Calculated properties

compound  symmetry  system  functional  remark  result  experiment
Ag<sub>3</sub>Bi<sub>2</sub>O<sub>6</sub>Sb  P-3m1  -  SevenNet-l3i5 (machine-learned potential)  -  volume 16 Å³ per atom  -
Ge<sub>3</sub>Sn  P-4m2  -  vdW-DF  -  elastic constant C33 73.59 GPa; elastic constant C44 36.27 GPa; Poisson's ratio (Hill average) 0.217; Vickers hardness (empirical estimate) 4.443 GPa; longitudinal speed of sound in a polycrystal 4.124 km/s; transverse speed of sound in a polycrystal 2.478 km/s  -
AlAuO<sub>2</sub>  R-3m  -  WC  doubtful  density of states within about 0.2 eV of the Fermi level 0.045 states/eV per atom  -
willemite-II silicon nitride  I-43d  under 20 GPa pressure  GGA-PBEsol  -  mean electronic relative permittivity 4.608  Si3N4 (amorphous) at ambient pressure: electronic permittivity 3.8
N<sub>6</sub>Ta<sub>5</sub>  P6<sub>3</sub>/mcm  +0.8% [11-20] uniaxial strain  GGA-PBE  -  lattice constant c 10.43 Å; density 13.27 g/cm³; mean distance to the nearest neighbour 2.154 Å; shortest distance from Ta to its first shell of neighbours 2.139 Å; longest distance from Ta to its first shell of neighbours 2.212 Å; mean transverse strain -0.199 %  unstrained N6Ta5 (hexagonal, P63/mcm): a = 5.16, c = 10.27 Å (X-ray and neutron diffraction)
GeO<sub>6</sub>SiZr  P2  -  MACE-MPA-0 (machine-learned potential)  -  volume 19 Å³ per atom  -
rhombohedral BaTiO3  R3m  -1.5% uniaxial strain along [0001], other dimensions held  GGA-PBE  doubtful  static dielectric constant 38  unstrained BaTiO3 (trigonal perovskite, R3m): static permittivity 500 (173 to 203 K, approximate, below 100 MHz)
CaO<sub>6</sub>SrZr<sub>2</sub>  I-42m  -  GGA-PBEsol  -  lattice constant a 5.677 Å; lattice constant c 8.288 Å; density 5.050 g/cm³; mean distance to the nearest neighbour 2.169 Å; shortest distance from O to its first shell of neighbours 2.072 Å; longest distance from O to its first shell of neighbours 2.087 Å  -
Se<sub>4</sub>SnV  P-3m1  (0001) in-plane biaxial strain of +2.25%, no out-of-plane cell relaxation  PBE+D3(BJ)  -  net magnetic moment 0.2 μB per atom  -
Cd<sub>3</sub>S<sub>4</sub>Zn  P-43m  -  HSE06@PBE  -  calculated smallest direct gap 2.148 eV  -
Ruddlesden-Popper strontium orthotitanate  I4/mmm  -1.5% biaxial strain parallel to (100)  GGA-PBEsol  -  lowest optical phonon at the zone centre (negative if imaginary) 103.9 cm⁻¹  -
AlGaPSb  R3m  -  GGA-PBEsol  -  lowest optical phonon at the zone centre (negative if imaginary) 66.29 cm⁻¹  -
Fe3NiB4  Pm  +0.8% biaxial strain in the (010) plane  GGA-PBE  -  calculated band gap 0.0 eV  -
LaO<sub>6</sub>Sc<sub>3</sub>  R3  -  RPBE  doubtful  hole mass (harmonic mean over directions) 2.362 m_e  -
cubic PTO  -  -  WC  -  calculated band gap 1.6 eV  -
AlCuMn<sub>2</sub>  Pmmm  -  GGA-PBE  -  net magnetic moment 1.3 μB per atom  -
MoSn<sub>2</sub>  P6<sub>2</sub>22  -  GGA-PBE  -  volume 20 Å³ per atom  -
HfSSe<sub>3</sub>Zr  P3m1  +1.5% biaxial strain parallel to (0001)  optB88-vdW  -  energy relative to the unstrained cell 4.918 meV/atom; mean in-plane stress, positive in tension 2.071 GPa  -
AlIn<sub>3</sub>O<sub>6</sub>  R3  -  MACE-MPA-0 (machine-learned potential)  -  shear modulus (Hill average) 75.54 GPa; Young's modulus (Hill average) 196.6 GPa; elastic constant C11 295.7 GPa; elastic constant C12 138.7 GPa; elastic constant C13 100.5 GPa; elastic constant C33 234.3 GPa  -
ReSSe  P63mc  -  optB88-vdW  -  volume 20 Å³ per atom  -
BaSb<sub>2</sub>O<sub>6</sub> (barium antimonate)  P-31m  -0.8% biaxial strain parallel to (0001)  SevenNet-0 (machine-learned potential)  -  volume 16 Å³ per atom  unstrained BaSb2O6 (P-31m): volume 15.59 Å³/atom (294 K, diffraction)
CoPt2Ni  Pmmm  +3% biaxial strain in the (100) plane  r²SCAN  -  density of states within about 0.2 eV of the Fermi level 0.901 states/eV per atom; mean Fermi velocity 3.689 10⁵ m/s; spin polarisation near the Fermi level -62.67 %; largest spin moment on one atom 2.193 μB  -
SiC (silicon carbide)  P3m1  -  PET-OMAD-S (machine-learned potential)  -  shear modulus (Hill average) 177.4 GPa; Young's modulus (Hill average) 416.5 GPa; energy relative to the P63mc structure 1.07 meV/atom  SiC (α, P63mc): shear modulus 191 GPa (polycrystal, dynamic resonance), Young's modulus 466 GPa (ceramic, sintered, Hexoloy)
Cd<sub>6</sub>SeTe<sub>5</sub>  P-3m1  -  GGA-PBE  doubtful  density of states within about 0.4 eV of the Fermi level 0.296 states/eV per atom  -
vacancy-ordered double perovskite cesium hexaiodostannate  -  -  HSE  -  calculated band gap 1.0 eV  -
hcp Cu  P63/mmc  -  PBE+D3  -  density of states within about 0.2 eV of the Fermi level 0.323 states/eV per atom; mean Fermi velocity 9.997 10⁵ m/s; energy relative to the fcc structure 7.23 meV/atom  -
NaCl-type copper(I) chloride  -  -  PET-MAD-S 1.6 (machine-learned potential)  -  volume 16 Å³ per atom  CuCl (P63mc): volume 21.25 Å³/atom (diffraction)
Ag<sub>3</sub>In<sub>3</sub>SbSn  Pm  +2.4% biaxial strain parallel to (010)  r²SCAN  doubtful  density of states within about 0.2 eV of the Fermi level 0.351 states/eV per atom; energy relative to the unstrained cell 2.646 meV/atom  -
AlGaN<sub>2</sub>  P3m1  -2.4% biaxial strain parallel to (11-20)  GGA-PBE  -  strain normal to the (11-20) plane 1.651 %  -
GaZn  P-6m2  fixed CdZn cell  GGA-PBEsol  -  density of states within about 0.2 eV of the Fermi level 0.363 states/eV per atom  -
GaInN<sub>2</sub>  P3m1  -  optB88-vdW  -  volume 14 Å³ per atom  -
CaCd<sub>4</sub>Sb<sub>4</sub>Ti  P2/m  -2.4% [010] uniaxial strain  GGA-PBEsol  -  lattice constant a 7.266 Å; lattice constant b 4.606 Å; lattice constant c 7.719 Å; density 6.587 g/cm³; mean distance to the nearest neighbour 2.883 Å; shortest distance from Ca to its first shell of neighbours 3.155 Å  -